DFT results

## tetragonal Ti5NiGa4 (P4/mmm)
r2SCAN results
energy of formation: -0.49 eV/atom

## Zr3AlCN (P-3m1), Ta substituting for Zr (next to 3 C), 1 in 18
PET-MAD-S 1.6 (machine-learned potential) results
substitution energy: 0.22 eV

## (010) orthorhombic PtAl3 surface (Pnma), thickness t = 11.5 Å
r²SCAN+rVV10 results
density of states within about 0.2 eV of the Fermi level: 0.262 states/eV per atom

## WCoPt2 (I4/mmm), (100) surface, 5.7 Å film
PBEsol results
largest spin moment on one atom: 1.539 μB

## monoclinic Sn3Ge7Si2 (C2), neutral vacant tin site (next to 2 Ge and 2 Sn), simulation box of 36 atoms
SCAN results
density of states within about 0.4 eV of the Fermi level: 0.142 states/eV per atom

## (11-20) rhombohedral Sc2InSe surface (R-3m), thickness t = 5.4 Å
LDA results
density of states within about 0.2 eV of the Fermi level: 0.887 states/eV per atom

## (100) tetragonal LaZrAs surface (P4/nmm), thickness t = 10.4 Å
PBEsol results
work function: 3.22 eV

## NiAuAgIn2 (P3m1)
HSE06 results
remark: doubtful: it includes the strain energy of another functional's geometry
energy of formation: -0.07 eV/atom

## (010) orthorhombic YIr2B2 surface (Fddd), thickness t = 9.2 Å
HSE12 results
calculated band gap: 0.00 eV

## tetragonal TiPd7 (I4/mmm)
MEAM (force field) results
lowest optical phonon at the zone centre (negative if imaginary): 95.06 cm⁻¹

## Y3As2PO12 (C222)
PBEsol results
calculated band gap: 4.26 eV

## CuAlSe2 (P42/m), (101) surface, 16.7 Å film
LDA results
calculated band gap: 2.13 eV
expt.: bulk CuAlSe2 (chalcopyrite, I-42d): band gap 2.7 eV (298 K)

## orthorhombic In3AlN4 (Pmn2_1), neutral vacant nitrogen site (site 1 of 4), 32-atom supercell, elemental reference states
PBEsol results
defect formation energy: 1.45 eV

## tetragonal Cu3PS4 (I-42m), arsenic at the phosphorus position, on 1 of 4 sublattice sites
MVS results
onset of strong absorption (10 per μm): 2.013 eV
reflectance at 589 nm: 31.74 %
refractive index at 589 nm: 3.436
extinction coefficient at 589 nm: 0.676
refractive index at 193 nm: 2.204
extinction coefficient at 193 nm: 1.475

## SrInB2O6 (R-3), Cd substituting for In, 1 in 4
PBEsol results
density of states within about 0.4 eV of the Fermi level: 0.465 states/eV per atom

## trigonal Zr2Ni3CuGa2 (P3m1)
PBEsol results
elastic constant C33: 266.8 GPa
elastic constant C44: 63.13 GPa
Poisson's ratio (Hill average): 0.306
longitudinal speed of sound in a polycrystal: 5.625 km/s
transverse speed of sound in a polycrystal: 2.976 km/s
elastic Debye temperature: 407.7 K

## monoclinic Hf5S6Se4 (C2/m), isolated sheet, 1L nanosheet
HISS results
calculated band gap: 2.06 eV
expt.: bulk HfS1.2Se0.8 (alloy, CdI2-type layered hexagonal, P-3m1): band gap 1.66 eV (300 K, optical absorption)

## (11-20) rhombohedral Ta2VC2 surface (R-3m), thickness t = 7.7 Å
HISS+SOC results
calculated band gap: 0.00 eV

## rhombohedral Mg3V2O8 (R-3m)
PBEsol results
remark: doubtful: the cell is unstable against strain in DFT
elastic constant C11: 187.6 GPa
elastic constant C12: 91.77 GPa
elastic constant C13: 85.09 GPa
elastic constant C33: 329.3 GPa
elastic constant C44: -60.89 GPa

## (010) monoclinic SrTeO4 surface (P2/c), thickness t = 12.1 Å
TPSS results
remark: doubtful: it includes the strain energy of another functional's geometry
surface energy: 0.34 J/m2

## tetragonal Pt2CuAl2 (P4/mbm), iron at the platinum position, on 1 of 12 sublattice sites
r2SCAN results
density of states within about 0.4 eV of the Fermi level: 0.258 states/eV per atom

## (010) monoclinic Al5As3Sb2 surface (Cm), thickness t = 6.2 Å
r2SCAN results
electron affinity: 4.95 eV

## ZrAuGa (P63mc)
PET-OMat-S (machine-learned potential) results
remark: without LO-TO splitting
top optical phonon: 203 cm-1

## tetragonal Zr2AuAl2 (P4/mbm), palladium at the gold position, on 1 of 8 sublattice sites
PBEsol results
density of states within about 0.4 eV of the Fermi level: 0.442 states/eV per atom